With vdW-DF-cx, we obtain for Pd3S4 (space group #166) a theoretical band gap E_g of 0.00 eV.
Calculations on In4Sb3Se (space group #121) with r2SCAN+rVV10 yield a theoretical band gap E_g of 0.00 eV.
In experiments on Ga1.5Al0.5O3 (alloy, monoclinic beta, C2/m), the band gap is 5.15 eV (film, XPS energy loss onset). Calculations on ordered Ga1.5Al0.5O3 (space group #148) with r2SCAN+rVV10 yield a theoretical band gap E_g of 3.73 eV.
Calculations on Cs4K2Au (space group #139) with DFT-r2SCAN yield a theoretical band gap E_g of 0.00 eV.
Calculations on BiIn7Se20 (space group #8) with r2SCAN+rVV10 yield a theoretical band gap E_g of 1.07 eV.
Calculations on BaMg2Bi2 (space group #164) with DFT-HSE06 yield a theoretical band gap E_g of 1.12 eV.
With HSE06 with spin-orbit coupling, we obtain for ordered BeTe0.75Se0.25 (space group #115) a theoretical band gap E_g of 2.33 eV.
Calculations on CoNiSb6 (space group #12) with r2SCAN+rVV10 yield a theoretical band gap E_g of 0.00 eV.